r²SCAN gives zinc oxide (R3m) (+3% uniaxial deformation along [0001]) a ΔE vs. the undeformed cell of 5.364 meV per atom and a uniaxial stress σ (positive in tension) of 5.089 GPa.
AK13 predicts that rocksalt lead selenide has a computed minimum vertical band gap of 1.467 eV. When it is measured, the smallest direct gap is 0.29 eV (rocksalt, 300 K, direct).
r²SCAN+D3(BJ)-ATM gives SrCaO2 (I41/amd) (+1.5% uniaxial strain along [110]) a computed band-gap energy of 3.93 eV.
PBEsol gives MgBeHg$_2$S$_4$ (I-42m) a wavenumber of the lowest-lying optical phonon at the Brillouin zone centre (negative if imaginary) of 40.69 cm⁻¹.
PET-OMat-S (machine-learned potential) gives magnesium oxide (+0.5% uniaxial deformation along [111]) a mean atomic volume of 9.7 A^3/atom. In experiments on unstrained MgO (Fm-3m), the volume is 9.34 Å³/atom (diffraction).
rigid-ion Morse (force field) gives Zn8Sn3GeO16 (Cm) a bulk modulus B$_0$ of 133 GPa.
r²SCAN+D3(BJ) gives Mo$_3$S$_3$Se$_2$Te (Cm) ((001) biaxial strain, ε = +1.5%) a longest S bond length in the first coordination shell of 2.428 Å and an out-of-plane strain normal to (001) of -0.949 %.
r²SCAN gives Ta$_6$V$_2$CrCo$_3$ (Immm) (remark: doubtful) a computed band-gap energy of 0.00 eV.
LDA gives Hf$_2$Sn (I4/mmm) a density of states within about 0.2 eV of the Fermi energy of 0.512 states/eV per atom and a Fermi-surface average of v$_F$ of 3.338 10⁵ m/s.
HSE06 predicts that CrAu$_4$ (C2/m) ((001) biaxial strain, ε = +1.5%) has a mean atomic volume of 17.5 A^3/atom.
PBEsol predicts that LaRh2Cu4 (I4/mmm) has a wavenumber of the lowest-lying optical phonon at the Brillouin zone centre (negative if imaginary) of 77.48 cm⁻¹, an e-ph resistivity at 300 K (I ∥ ab) of 41.36 uOhm cm, a phonon-limited electrical resistivity ρ$_c$ at 300 K of 29.86 uOhm cm, an EPC constant λ of 0.466 and an electron mean free path (EMFP) at 300 K of 3.273 nm.
LDA gives Ta$_5$NbN$_6$ (P-62m) a computed band-gap energy of 0.00 eV.
LDA predicts that Ti$_3$RePd$_2$ (P4/mmm) has a computed band-gap energy of 0.00 eV.
GW (G₀W₀@PBEsol) gives MgZn5Te6 (P3m1) (+0.8% biaxial strain in the (10-10) plane) a computed minimum vertical band gap of 2.107 eV.
vdW-DF-cx gives NbGeP (P4/nmm) (remark: doubtful: it includes the strain energy of another functional's geometry) a formation energy from the elements of -0.56 eV atom⁻¹.
r²SCAN+rVV10 predicts that HgZn$_3$Se$_3$Te (Pmm2) has a computed band-gap energy of 0.76 eV.
LMBJ predicts that Li$_3$VTe$_4$ (P-43m) has an electron band mass of 2.46 m_0.
MACE-MPA-0 (machine-learned potential) gives Sc$_2$Ge$_2$S$_7$ (C2/m) (remark: without LO-TO splitting) a maximum zone-center phonon frequency (no LO-TO splitting) of 362 cm⁻¹.
HSE06 predicts that CoBiTe (Pmn2$_1$) has a formation energy from the elements of -0.07 eV atom⁻¹.
PBEsol gives In$_2$SeBr$_6$ (I4/m) an orientationally averaged electronic relative permittivity ε$_r$,∞ of 7.216 and a directionally averaged long-wavelength refractive index of 2.686.
r²SCAN gives MgAg$_2$SnTe$_4$ (I-4) a wavenumber of the lowest-lying optical phonon at the Brillouin zone centre (negative if imaginary) of 27.98 cm⁻¹.
HSE06 predicts that TaNiGa (F-43m) has a mean atomic volume of 15.4 A^3/atom.
PBEsol gives AuAlS$_2$ (P2/c) (+1.5% uniaxial deformation along [001]) a computed minimum vertical band gap of 1.292 eV.
r²SCAN predicts that RhPdCuAl (F-43m) ((111) biaxial strain, ε = +3%) has a density of states within about 0.2 eV of the Fermi energy of 0.257 states/eV per atom, a Fermi-surface average of v$_F$ of 6.724 10⁵ m/s, a ΔE vs. the undeformed cell of 26.04 meV per atom and an average in-plane stress (tensile positive) of 9.958 GPa.
r²SCAN+rVV10 gives 3R-tungsten diselenide (remark: doubtful) a phonon thermal conductivity along the c-axis at 300 K of 2.112 W m-1 K-1. Experiment gives WSe2 (P63/mmc) a thermal conductivity of 2.45 W/(m K) (along c, 295 K, time-domain thermoreflectance).
PET-OMAD-S (machine-learned potential) predicts that Mg$_6$ZnO$_7$ (I4/mmm) ((110) biaxial strain, ε = +2.4%) has a mean atomic volume of 9.7 A^3/atom.
optB86b-vdW gives niobium diselenide (P6$_3$/mmc) a density of states within about 0.4 eV of the Fermi energy of 0.632 states/eV per atom.
BLYP+D3 gives CsKBr2 (R-3m) (at 1 GPa) a computed band-gap energy of 4.31 eV.
r²SCAN+rVV10 gives Ni$_3$Zn (Pm-3m) a density of states within about 0.2 eV of the Fermi energy of 0.682 states/eV per atom, a Fermi-surface average of v$_F$ of 3.388 10⁵ m/s, a spin polarization near the Fermi level of -58.91 % and a largest atomic spin magnetic moment of 0.505 μB.
PET-OMAD-S (machine-learned potential) predicts that AlGa$_2$P$_2$Sb (Cm) ((100) biaxial strain, ε = +2%) has a ΔE vs. the undeformed cell of 8.024 meV per atom and an average in-plane stress (tensile positive) of 2.739 GPa.
r²SCAN predicts that NaAuF$_2$ (R-3m) has an orientationally averaged electronic relative permittivity ε$_r$,∞ of 3.853 and a directionally averaged long-wavelength refractive index of 1.963.
PBEsol gives LaAuSbH (P3m1) a mean atomic volume of 20.1 A^3/atom.